Within PET-MAD-S 1.6 (machine-learned potential), CdZn<sub>3</sub>S<sub>3</sub>Se [Pm] (remark: without LO-TO splitting) is found to have a top optical phonon of 328 cm⁻¹.

TaNb<sub>2</sub>AsO<sub>10</sub> [Amm2] was studied in r2SCAN (remark: without LO-TO splitting), where its top optical phonon equals 1001 cm⁻¹.

lithium metathioborate [I-42d] was studied in MACE-MPA-0 (machine-learned potential) (remark: without LO-TO splitting), where its top optical phonon equals 654 cm⁻¹.

Within MACE-MPA-0 (machine-learned potential), In<sub>6</sub>CS [P-6m2] (remark: without LO-TO splitting) is found to have a top optical phonon of 569 cm⁻¹.

Within PBE, antifluorite sodium selenide [Fm-3m] (-1% uniaxial strain along [001]) (remark: without LO-TO splitting) is found to have a top optical phonon of 183 cm⁻¹.

Within PBEsol, rock-salt zirconium nitride [Fm-3m] (remark: without LO-TO splitting) is found to have a top optical phonon of 501 cm⁻¹.

Zr3TiZnAl3 [Pm] was studied in PET-OMat-S (machine-learned potential) (remark: without LO-TO splitting), where its top optical phonon equals 306 cm⁻¹.

Ba<sub>4</sub>SrZr<sub>5</sub>O<sub>15</sub> [Cmmm] was studied in rigid-ion Morse (force field) (remark: without LO-TO splitting), where its top optical phonon equals 892 cm⁻¹.

Ga6ScInN8 [R-3m] was studied in SevenNet-0+D3(BJ) (machine-learned potential) (remark: without LO-TO splitting), where its top optical phonon equals 656 cm⁻¹.

MgHfTiO<sub>5</sub> [Amm2] was studied in PBEsol (remark: without LO-TO splitting), where its top optical phonon equals 748 cm⁻¹.

Within PBEsol, SiSe2 [P3121] (-1% biaxial strain in the (0001) plane) (remark: without LO-TO splitting) is found to have a top optical phonon of 432 cm⁻¹. Measurements on unstrained SiSe2 (bulk chain structure of edge-sharing tetrahedra, Ibam) find a highest zone-centre phonon of 515 cm⁻¹ (Raman).

Within PBE, zirconium titanate [P2<sub>1</sub>2<sub>1</sub>2] (-1% biaxial strain in the (010) plane) (remark: without LO-TO splitting) is found to have a top optical phonon of 772 cm⁻¹. Experiment gives unstrained ZrTiO4 (zirconium titanate, Zr/Ti disordered, Pbcn) a highest zone-centre phonon of 790 cm⁻¹ (powder, Raman spectroscopy).

Within SevenNet-l3i5 (machine-learned potential), LiBe<sub>2</sub>BO<sub>3</sub>F<sub>2</sub> [R32] (remark: without LO-TO splitting) is found to have a top optical phonon of 1275 cm⁻¹.

In<sub>2</sub>GaAlSb<sub>4</sub> [P-4m2] was studied in PBE (remark: without LO-TO splitting), where its top optical phonon equals 300 cm⁻¹.

InCu<sub>3</sub>O<sub>2</sub> [R-3m] (at 10 GPa) was studied in PBEsol (remark: without LO-TO splitting), where its top optical phonon equals 610 cm⁻¹.

A sheet of Mg2H2O3 (+1.5% biaxial strain in its plane) was studied in PET-OMat-S+D3(BJ) (machine-learned potential) (remark: without LO-TO splitting), where its top optical phonon equals 3839 cm⁻¹.